RuBr3 (Pmmn): theory against experiment

Volume
- calculated, r2SCAN+rVV10: 26.46 Å³/atom
- measured: 26.69 Å³/atom (298 K, diffraction)

Density
- calculated, r2SCAN+rVV10: 5.35 g/cm³
- measured: 5.42 g/cm³ (single crystal, directly measured density)
- measured: 5.34 g/cm³ (single crystal, X-ray density)

Bulk modulus
- calculated, r2SCAN+rVV10: 19.4 GPa
- measured: 14 GPa (beta, chain structure with Ru-Ru dimers, 300 K, high-pressure synchrotron powder XRD)